{"formula": "CaNiAs2", "sg": "I-4m2", "xc": "r2SCAN meta-GGA", "reflectance dip wavelength [nm]": 670, "R at the reflectance dip [%]": 35}
{"formula": "La2Ag2Sn3", "sg": "Cmcm", "xc": "r2SCAN meta-GGA", "Vzz at the Ag nucleus [×10²¹ V/m²]": -2.99, "silver electric field gradient (EFG) asymmetry parameter": 0.56}
{"formula": "ScTa2Ru3", "sg": "P4/mmm", "xc": "r2SCAN meta-GGA", "modulus of the tantalum nuclear quadrupole coupling e²Qq/h [MHz]": 157, "frequency of the uppermost Ta NQR line [MHz]": 33.7}
{"formula": "intermetallic Ag₂AuGa₂", "sg": "No. 15", "xc": "r2SCAN meta-GGA", "ε1 at 633 nm": -16, "imaginary part of the dielectric function at 633 nm": 26}
{"formula": "Rb2Pd3S4", "sg": "Fddd", "xc": "r2SCAN meta-GGA", "elastic tensor component C11 [GPa]": 60.2, "elastic tensor component C12 [GPa]": 35.7, "elastic tensor component C13 [GPa]": 13.7, "elastic tensor component C22 [GPa]": 57.7, "elastic tensor component C23 [GPa]": 12.3, "elastic tensor component C33 [GPa]": 26.9}
{"formula": "intermetallic EuPdCd", "sg": "No. 62", "xc": "r2SCAN meta-GGA", "volume per atom [Å³ per atom]": 23, "experiment": "volume = 23.61 Å³/atom (diffraction)"}
{"formula": "intermetallic SrIrCuGa", "sg": "No. 160", "xc": "r2SCAN meta-GGA", "shear modulus of elasticity [GPa]": 27.3, "Young modulus [GPa]": 73.2, "Poisson coefficient": 0.34, "density [g/cc]": 8.02, "inverse volume compressibility [GPa]": 71.2, "elastic anisotropy index Aᵁ": 2.0}
{"formula": "Tl₂TiBr₂Cl₄", "sg": "No. 12", "xc": "r2SCAN+rVV10", "Vzz at the Tl nucleus [×10²¹ V/m²]": 4.16, "thallium electric field gradient (EFG) asymmetry parameter": 0.02, "Vzz at the Ti nucleus [×10²¹ V/m²]": 2.85, "titanium electric field gradient (EFG) asymmetry parameter": 0.00, "modulus of the titanium nuclear quadrupole coupling e²Qq/h [MHz]": 17.0, "frequency of the uppermost Ti NQR line [MHz]": 3.65}
{"formula": "intermetallic Zr₂Ta₃Rh", "sg": "No. 194", "xc": "r2SCAN meta-GGA", "intensity reflection coefficient at 450 nm [%]": 52, "intensity reflection coefficient at 550 nm [%]": 61, "intensity reflection coefficient at 633 nm [%]": 63, "intensity reflection coefficient at 650 nm [%]": 63}
{"formula": "FeSbO₄", "sg": "No. 119", "xc": "r2SCAN+U", "modulus of the Fe atomic spin moment with SO coupling [μ_B]": 3.97}
{"formula": "intermetallic Y₄MgRuZn₂", "sg": "No. 166", "xc": "r2SCAN meta-GGA", "mean Y Bader volume [Å3]": 17.8, "mean Mg Bader volume [Å3]": 16.6, "mean Ru Bader volume [Å3]": 32.7, "mean Zn Bader volume [Å3]": 31.1}
{"formula": "CsCuWS4", "sg": "P21/m", "xc": "r2SCAN+rVV10", "enthalpy of formation [eV/atom]": -0.9}
{"formula": "yttrium bismuth oxide (Y₃BiO₆)", "sg": "No. 148", "xc": "r2SCAN meta-GGA", "effective mass of electrons in the (001) plane [mₑ]": 4.3, "me*[001] [mₑ]": 5.6}
{"formula": "lanthanum platinum chromium oxide (LaPtCrO₆)", "sg": "No. 163", "xc": "r2SCAN meta-GGA", "cohesive energy including spin-orbit coupling [eV/atom]": 5.29}
{"formula": "Rb₂PdI₂Cl₂", "sg": "No. 25", "xc": "r2SCAN+rVV10", "enthalpy of formation [eV/atom]": -1.4}
{"formula": "Ta₂Nb₄C₃S₃", "sg": "No. 15", "xc": "r2SCAN meta-GGA", "Vzz at the Ta nucleus [×10²¹ V/m²]": 8.54, "tantalum electric field gradient (EFG) asymmetry parameter": 0.06, "modulus of the tantalum nuclear quadrupole coupling e²Qq/h [MHz]": 655, "frequency of the uppermost Ta NQR line [MHz]": 140}